Calculated properties

| crystal | symmetry | functional | result | experiment |
|---|---|---|---|---|
| Fe4CoZn5 intermetallic | P4/mmm | SevenNet-l3i5 (machine-learned potential) | minimum optical phonon frequency ω_min at the Γ point (imaginary modes negative) 48.95 cm^-1 | - |
| SnZn2SeTe2 | P3m1 | PBEsol | cell volume per atom 30 A^3/atom | - |
| Hg3SnTe3S | Cm | PBEsol | cell volume per atom 26 A^3/atom | - |
| C6H6N2OS2 | P21 | r2SCAN+D3(BJ) | cell volume per atom 11 A^3/atom | volume = 11.79 Å³/atom (203 K, diffraction) |